Computed values

Calculations on Pt2 Se3 Te1 in #156 ([1-100] axis strained uniaxially by -2%) with r2SCAN+D3(BJ) yield a mean transverse strain of 1.127 %.
Calculations on Ag1 Si3 Sr1 in #107 with PET-MAD-S 1.6 (machine-learned potential) (remark: without LO-TO splitting) yield a top optical phonon of 349 cm-1.
With DFT-PBEsol, we obtain for C1 V1 Zr1 in #12 (same cell size and shape as ZrTiC) a phonon-limited resistivity at 300 K of 61 μΩ cm.
With DFT (r2SCAN), we obtain for Ag1 Ba2 Cd3 Ge4 in #21 a calculated band gap of 0.0 eV.
Calculations on CaAuSi2 in P63/mmc with MACE-MPA-0 (machine-learned potential) (remark: without LO-TO splitting) yield a top optical phonon of 244 cm-1.
Calculations on In3SbSe2 in Immm (at 0.5 GPa) with SevenNet-0 (machine-learned potential) yield a lowest optical phonon at the zone centre (negative if imaginary) of -50.57 cm⁻¹.
With DFT-PBEsol, we obtain for HfTa2N in P4/nmm a lowest optical phonon at the zone centre (negative if imaginary) of 71.15 cm⁻¹, a resistivity from phonons at 300 K (in the basal plane) of 24.95 μΩ cm, a resistivity from phonons at 300 K (along c) of 44.89 μΩ cm, an electron-phonon coupling constant λ of 0.525 and an electrons' mean free path at 300 K of 4.220 nm.
Calculations on Cu3Au-type Ni3Sn with vdW-DF-cx yield a density of states within about 0.2 eV of the Fermi level of 0.700 states/eV per atom and a mean Fermi velocity of 1.492 10⁵ m/s.
Calculations on Cu2 Sb1 Sn1 in #166 with BEEF-vdW yield an energy of formation of 0.2 eV/atom.
With evGW0@r2SCAN, we obtain for In1 Mg1 Rh1 Ti1 in #216 a calculated band gap of 0.9 eV.
Calculations on Mo5 Ta3 in #38 with hybrid DFT (HSE06) yield an energy of formation of -0.1 eV/atom.
Calculations on AlNbO4 in Cmmm (-1.5% uniaxial strain along [100]) with DFT-PBEsol yield a volume of 10 Å³/atom.
Calculations on Au2HPS4 in P1 (on the lattice of Ag2HPS4) with hybrid DFT (HSE06) yield a calculated smallest direct gap of 2.118 eV.
With PET-OMat-S (machine-learned potential), we obtain for Ti4As5 in I4/m a bulk modulus of 90 GPa.
Calculations on C1 Ge1 Sn8 in #160 with r2SCAN+rVV10 yield an energy of formation of 0.4 eV/atom.
Calculations on Hg3 Mg1 S1 Se1 Te2 in #6 with HISS yield a volume of 30 Å³/atom.
With DFT (r2SCAN), we obtain for Ge1 O4 Zr1 in #65 ([100] axis strained uniaxially by -0.75%) a lattice constant a of 6.479 Å, a lattice constant b of 6.679 Å, a lattice constant c of 3.078 Å, a density of 5.681 g/cm³, a mean distance to the nearest neighbour of 1.933 Å and a shortest distance from O to its first shell of neighbours of 1.868 Å.
With MACE-MPA-0 (machine-learned potential), we obtain for BaSrPdO2Se in I4/mmm a shear modulus (Hill average) of 21.17 GPa, a Young's modulus (Hill average) of 56.45 GPa, an elastic constant C11 of 121.9 GPa, an elastic constant C12 of 61.91 GPa, an elastic constant C13 of 30.42 GPa and an elastic constant C33 of 62.56 GPa.
With DFT-PBEsol, we obtain for tetragonal BaWO4 a shear modulus (Hill average) of 25.12 GPa, a Young's modulus (Hill average) of 66.54 GPa, an elastic constant C11 of 98.09 GPa, an elastic constant C12 of 59.64 GPa, an elastic constant C13 of 44.13 GPa and an elastic constant C33 of 83.16 GPa.
Calculations on Mg2ScPt3 in P4/mmm with MACE-MPA-0 (machine-learned potential) yield an elastic constant C11 of 122.9 GPa, an elastic constant C12 of 124.4 GPa, an elastic constant C13 of 102.5 GPa, an elastic constant C33 of 178.0 GPa and an elastic constant C44 of 61.27 GPa.
Calculations on Ag2 Al1 Ba2 in #71 with HSE12s yield a volume of 32 Å³/atom.
Calculations on anti-CdI2-type Ti2O ([1-100] axis strained uniaxially by +2%) with hybrid DFT (HSE06) yield a density of states within about 0.2 eV of the Fermi level of 0.249 states/eV per atom, a mean Fermi velocity of 5.251 10⁵ m/s, an energy relative to the unstrained cell of 4.495 meV/atom and a uniaxial stress, positive in tension of 6.003 GPa.
Calculations on C16 Zr2Ni in #140 with MACE-MPA-0 (machine-learned potential) yield a volume of 19 Å³/atom. When it is measured, the volume is 18.47 Å³/atom (diffraction).
With B3PW91, we obtain for Mg1 O6 Pt2 Zn1 in #146 a volume of 11 Å³/atom.